{"compound": "CaTiF6", "space_group": "Fm-3m, #225", "method": "PBEsol+U", "volume [Å³/atom]": 17, "experiment": "CaTiF6 (R-3m): volume = 16.99 Å³/atom (diffraction)"}
{"compound": "Ba2Nb2O7", "space_group": "C2/m", "system": "at 12 GPa", "method": "GGA-PBEsol", "volume [Å³/atom]": 14}